First-principles data

With DD-r2SCANH, we obtain for tetragonal PbTiO3 (P4mm) a theoretical smallest direct gap of 4.422 eV.
Calculations on SC16 gallium arsenide with r2SCAN (remark: without LO-TO splitting) yield a highest zone-center phonon of 254 cm⁻¹. In the lab, GaAs (F-43m) shows a highest zone-centre phonon of 269 cm⁻¹ (far-infrared ellipsometry).
Calculations on MgAl (Pm-3m, no. 221) with r2SCAN+SOC yield a density of states within about 0.2 eV of the Fermi level of 0.338 states/eV per atom.
With BEEF-vdW, we obtain for RhCu (R-3m, no. 166) a formation energy of 0.06 eV per atom.
With PBEsol, we obtain for CsTlSnF6 (P312, no. 149) a volume of 23.4 Å³ per atom.
With PBEsol, we obtain for LuMoO4Br (P-1, no. 2) (+0.8% [001] uniaxial strain) an energy relative to the unstrained cell of 0.311 meV/atom and a uniaxial stress, positive in tension of 0.741 GPa.
Calculations on LaY2Cu (P4mm) with r2SCAN yield a volume of 28.7 Å³ per atom.
Calculations on HfAl2Mn3 (P4/mmm) (+1.8% shear strain between [100] and [001]) with PBEsol+DMFT yield a theoretical band gap of 0.00 eV.